Simulation summary

K2Sn2O3 in I213 by hybrid DFT (HSE06) → calculated minimum direct band gap 1.89 eV
GaCuCl4 in #112 by hybrid DFT (HSE06) → calculated minimum direct band gap 3.86 eV
Li3SbTe3 in P31m by r²SCAN+rVV10 → calculated minimum direct band gap 1.83 eV
IrCuS3 in #156 by hybrid DFT (HSE06) → calculated minimum direct band gap 1.91 eV
Hf5Cs4O12 in #164 by r²SCANh → calculated minimum direct band gap 5.25 eV, calculated Eg^SOC 5.19 eV, density 8.36 g/cm3, energy above the convex hull of competing phases 82 meV atom⁻¹
CaMoO3(SeO3) in P21 by hybrid DFT (HSE06) → calculated minimum direct band gap 4.97 eV
beta-mercury(II) chromate by r²SCAN+rVV10 → calculated minimum direct band gap 1.71 eV
PdY6I10 in #2 by hybrid DFT (HSE06) → calculated minimum direct band gap 0.86 eV
KTl2CO3Cl in #194 by hybrid DFT (HSE06) → calculated minimum direct band gap 3.81 eV
RbAlH2 in Cmcm by hybrid DFT (HSE06) → calculated minimum direct band gap 1.64 eV
Fe4Ni3Li4O11 in #8 by r²SCAN+U → calculated minimum direct band gap 1.24 eV
VRbCl6 in #216 by hybrid DFT (HSE06) → calculated minimum direct band gap 1.93 eV
Pd5K10Cl24 in #123 by HSEsol → calculated minimum direct band gap 1.12 eV, density 2.66 g/cm3, energy above the convex hull of competing phases 31 meV atom⁻¹
AlFeLa2O6 in #148 by r²SCAN+U → calculated minimum direct band gap 2.67 eV
CoBa2As2 in #12 by DFT (r2SCAN) → calculated minimum direct band gap 0.26 eV
Li5GeAs3 in #44 by hybrid DFT (HSE06) → calculated minimum direct band gap 0.36 eV
tetrasodium silicate (Na4SiO4) in #2 by hybrid DFT (HSE06) → calculated minimum direct band gap 5.13 eV
RuSi4P4 in P1 by hybrid DFT (HSE06) → calculated minimum direct band gap 1.44 eV
NiCs2As2 in #12 by hybrid DFT (HSE06) → calculated minimum direct band gap 1.88 eV
Tl2SBr6 in #225 by hybrid DFT (HSE06) → calculated minimum direct band gap 2.16 eV
FeMnBO4 in #62 by hybrid DFT (HSE06) → calculated minimum direct band gap 2.16 eV, density 4.65 g/cm3
RuCoCa2O6 in #148 by r²SCAN+rVV10 → calculated minimum direct band gap 0.74 eV
NbIBr3 in #2 by hybrid DFT (HSE06) → calculated minimum direct band gap 1.39 eV
CuNi(TeO3)2 in P21/m by hybrid DFT (HSE06) → calculated minimum direct band gap 2.71 eV, density 6.54 g/cm3
MoMnBr5 in #20 by r²SCAN+U+rVV10 → calculated minimum direct band gap 3.04 eV
Ba2ClF3 in P4mm by hybrid DFT (HSE06) → calculated minimum direct band gap 7.29 eV
LiCuAl2S4 in Pc by DFT-PBE → calculated minimum direct band gap 2.46 eV
strontium hafnium oxide (SrHfO3) in #204 by hybrid DFT (HSE06) → calculated minimum direct band gap 5.74 eV; vs observed: SrHfO3 (Pnma): band gap = 6.1 eV (film, spectroscopic ellipsometry)
NiRbO2 in #122 by r²SCAN+rVV10 → calculated minimum direct band gap 1.23 eV
Be2SiF8 in P-3m1 by r²SCAN+rVV10 → calculated minimum direct band gap 7.77 eV
KGe3AsS5 in #1 by hybrid DFT (HSE06) → calculated minimum direct band gap 2.23 eV
ZnAl4TcSe8 in P-4 by r²SCAN+rVV10 → calculated minimum direct band gap 1.57 eV